Calculated properties

BeCoSi (Pnma)
functional: a learned potential, on a structure that the potential relaxed and DFT didn't
MLIP-relaxed volume (no DFT relaxation): 9.81 Å3/atom
MLIP formation energy (MLIP-relaxed structure, no DFT relaxation): -0.353 eV atom⁻¹
energy relative to competing phases from a machine-learning potential, on a geometry optimized with the potential but not with DFT: 30 meV/atom

MgNNa (Pnma)
functional: a learned potential, on a structure that the potential relaxed and DFT didn't
MLIP-relaxed volume (no DFT relaxation): 12.25 Å3/atom
MLIP formation energy (MLIP-relaxed structure, no DFT relaxation): -0.361 eV atom⁻¹
energy relative to competing phases from a machine-learning potential, on a geometry optimized with the potential but not with DFT: 145 meV/atom

GeNi2Sc2 (P4/mbm)
functional: a learned potential, on a structure that the potential relaxed and DFT didn't
MLIP-relaxed volume (no DFT relaxation): 15.57 Å3/atom
MLIP formation energy (MLIP-relaxed structure, no DFT relaxation): -0.586 eV atom⁻¹
energy relative to competing phases from a machine-learning potential, on a geometry optimized with the potential but not with DFT: 136 meV/atom

C2Co8Ga3Ti4 (P4/mmm)
functional: a learned potential, on a structure that the potential relaxed and DFT didn't
MLIP-relaxed volume (no DFT relaxation): 11.41 Å3/atom
MLIP formation energy (MLIP-relaxed structure, no DFT relaxation): -0.303 eV atom⁻¹
energy relative to competing phases from a machine-learning potential, on a geometry optimized with the potential but not with DFT: 197 meV/atom

Ni8VS8 (Fm-3m)
functional: a learned potential, on a structure that the potential relaxed and DFT didn't
MLIP-relaxed volume (no DFT relaxation): 14.50 Å3/atom
MLIP formation energy (MLIP-relaxed structure, no DFT relaxation): -0.544 eV atom⁻¹
energy relative to competing phases from a machine-learning potential, on a geometry optimized with the potential but not with DFT: 8 meV/atom

AsFeMnO5 (C2/c)
functional: a learned potential, on a structure that the potential relaxed and DFT didn't
MLIP-relaxed volume (no DFT relaxation): 12.03 Å3/atom
MLIP formation energy (MLIP-relaxed structure, no DFT relaxation): -1.760 eV atom⁻¹
energy relative to competing phases from a machine-learning potential, on a geometry optimized with the potential but not with DFT: 41 meV/atom

Fe5Pt4Zr (P4/m)
functional: a learned potential, on a structure that the potential relaxed and DFT didn't
MLIP-relaxed volume (no DFT relaxation): 14.15 Å3/atom
MLIP formation energy (MLIP-relaxed structure, no DFT relaxation): -0.383 eV atom⁻¹
energy relative to competing phases from a machine-learning potential, on a geometry optimized with the potential but not with DFT: 109 meV/atom

O5TcY2 (C2/m)
functional: a learned potential, on a structure that the potential relaxed and DFT didn't
MLIP-relaxed volume (no DFT relaxation): 12.98 Å3/atom
MLIP formation energy (MLIP-relaxed structure, no DFT relaxation): -3.121 eV atom⁻¹
energy relative to competing phases from a machine-learning potential, on a geometry optimized with the potential but not with DFT: -13 meV/atom

Be15Er2Pd2 (R-3m)
functional: a learned potential, on a structure that the potential relaxed and DFT didn't
MLIP-relaxed volume (no DFT relaxation): 10.87 Å3/atom
MLIP formation energy (MLIP-relaxed structure, no DFT relaxation): -0.214 eV atom⁻¹
energy relative to competing phases from a machine-learning potential, on a geometry optimized with the potential but not with DFT: 101 meV/atom

As8Fe6Sr3 (Cm)
functional: a learned potential, on a structure that the potential relaxed and DFT didn't
MLIP-relaxed volume (no DFT relaxation): 20.61 Å3/atom
MLIP formation energy (MLIP-relaxed structure, no DFT relaxation): -0.438 eV atom⁻¹
energy relative to competing phases from a machine-learning potential, on a geometry optimized with the potential but not with DFT: 130 meV/atom

FLi3O (R-3m)
functional: a learned potential, on a structure that the potential relaxed and DFT didn't
MLIP-relaxed volume (no DFT relaxation): 9.51 Å3/atom
MLIP formation energy (MLIP-relaxed structure, no DFT relaxation): -2.483 eV atom⁻¹
energy relative to competing phases from a machine-learning potential, on a geometry optimized with the potential but not with DFT: 60 meV/atom

KLi6AsSe2 (R-3m)
functional: a learned potential, on a structure that the potential relaxed and DFT didn't
MLIP-relaxed volume (no DFT relaxation): 17.74 Å3/atom
MLIP formation energy (MLIP-relaxed structure, no DFT relaxation): -1.160 eV atom⁻¹
energy relative to competing phases from a machine-learning potential, on a geometry optimized with the potential but not with DFT: 37 meV/atom

Au2MnTm6 (P-62m)
functional: a learned potential, on a structure that the potential relaxed and DFT didn't
MLIP-relaxed volume (no DFT relaxation): 24.25 Å3/atom
MLIP formation energy (MLIP-relaxed structure, no DFT relaxation): -0.358 eV atom⁻¹
energy relative to competing phases from a machine-learning potential, on a geometry optimized with the potential but not with DFT: 66 meV/atom

Li4GeO4 (Cm)
functional: a learned potential, on a structure that the potential relaxed and DFT didn't
MLIP-relaxed volume (no DFT relaxation): 12.22 Å3/atom
MLIP formation energy (MLIP-relaxed structure, no DFT relaxation): -2.199 eV atom⁻¹
energy relative to competing phases from a machine-learning potential, on a geometry optimized with the potential but not with DFT: 84 meV/atom
observed: Li4GeO4 (Cmcm): volume 9.60 Å³/atom (diffraction)

AlLi2Sn3 (P2/m)
functional: a learned potential, on a structure that the potential relaxed and DFT didn't
MLIP-relaxed volume (no DFT relaxation): 20.80 Å3/atom
MLIP formation energy (MLIP-relaxed structure, no DFT relaxation): -0.159 eV atom⁻¹
energy relative to competing phases from a machine-learning potential, on a geometry optimized with the potential but not with DFT: 79 meV/atom

Ge2MgOs (Cmcm)
functional: a learned potential, on a structure that the potential relaxed and DFT didn't
MLIP-relaxed volume (no DFT relaxation): 15.77 Å3/atom
MLIP formation energy (MLIP-relaxed structure, no DFT relaxation): -0.155 eV atom⁻¹
energy relative to competing phases from a machine-learning potential, on a geometry optimized with the potential but not with DFT: 24 meV/atom